Q: What does rev-vdW-DF2 give for GaLiSe2 (Pccm, #49)?
A: The energy relative to the Ibam order is 23.57 meV/atom.

Q: What does vdW-DF3-opt1 give for ZnBi2O6 (Pnnm)?
A: The theoretical smallest direct gap is 0.532 eV.
When ZnBi2O6 (P42/mnm) is measured, the band gap is 1.7 eV (powder, optical band gap).

Q: What does OFR2 give for Ga2Li2MgSr (P-3m1, #164)?
A: The density of states within about 0.2 eV of the Fermi level is 0.458 states/eV per atom.

Q: What does hybrid DFT (HSE06) give for Sc4RuCo (I422) (at 8 GPa)?
A: The volume is 17.9 Å³ per atom.